First-principles data

When FeI$_{3}$O$_{9}$ (P6$_{3}$) is calculated with PBE+U, the formation energy is -0.98 eV/atom. When TiSi3O8 (P3m1) is calculated with DFT (PBEsol), the density is 1.918 g/cm³, the mean distance to the nearest neighbour is 1.630 Å, the lattice constant a is 5.381 Å, the lattice constant c is 8.979 Å and the mean distance from the Ti site to its 4 nearest neighbours is 1.780 Å. We ran DFT (PBE) on TiNbO4 (P-4m2) (on the lattice of ScNbO4) and found that its net magnetic moment is 0.16 μB/atom. We ran PBE+D3(BJ) on WTiO$_{4}$ (P-6m2) and found that its lowest optical phonon at the zone centre (negative if imaginary) is -230.3 cm⁻¹. We ran DFT (PBEsol) on Mg$_{2}$FeVO$_{6}$ (P4/mmm) and found that its net magnetic moment is 0.24 μB/atom. We ran DFT-LDA on LaAlSe3 (P63/mmc) (remark: doubtful: it includes the strain energy of another functional's geometry) and found that its formation energy is -1.27 eV/atom. When Co$_{2}$CuAl$_{2}$ (I4/mmm) is calculated with SevenNet-l3i5 (machine-learned potential) (remark: without LO-TO splitting), the highest zone-center phonon frequency is 340 cm-1. We ran rigid-ion Morse (force field) on benitoite-type BaZrSi$_{3}$O$_{9}$ (under biaxial strain of -4.5% in the (0001) plane) and found that its energy relative to the unstrained cell is 28.86 meV/atom and its mean in-plane stress, positive in tension is -7.248 GPa. When PbCdSnTe$_{3}$ (Cm) ([100] axis strained by +4.5%, remaining dimensions unchanged) is calculated with DFT (PBE), the energy relative to the unstrained cell is 5.569 meV/atom and the uniaxial stress, positive in tension is 1.022 GPa. In the lab, unstrained LaAlO3 (Pm-3m) shows a volume of 11.08 Å³/atom (diffraction). We ran PET-OMAD-S (machine-learned potential) on cubic LaAlO$_{3}$ (-1% uniaxial strain parallel to [110]) and found that its volume is 10.9 Å³/atom. When CoNiCu$_{2}$ (Pmm2) (-1% uniaxial strain parallel to [100]) is calculated with DFT (PBE), the lattice constant a is 2.489 Å, the lattice constant b is 3.580 Å, the lattice constant c is 10.16 Å, the density is 8.975 g/cm³, the mean distance to the nearest neighbour is 2.469 Å and the shortest distance from Cu to its first shell of neighbours is 2.489 Å. When Mn$_{3}$Ni$_{3}$O$_{8}$ (R-3m) is calculated with PBE+U, the formation energy is -1.58 eV/atom.